Calculations on a nanosheet of orthorhombic ordered GeS0.5Se0.5 [No. 26] (2L) with DFT (LDA) yield a computed band gap of 1.1 eV. Experimentally, bulk GeS0.5Se0.5 (alloy, Pnma) has a band gap of 1.38 eV (polarised absorption and photoreflectance).
Calculations on the (10-10) surface of NiPd [P-3m1] (7.0 Å film) with DFT-PBE yield a computed band gap of 0.0 eV.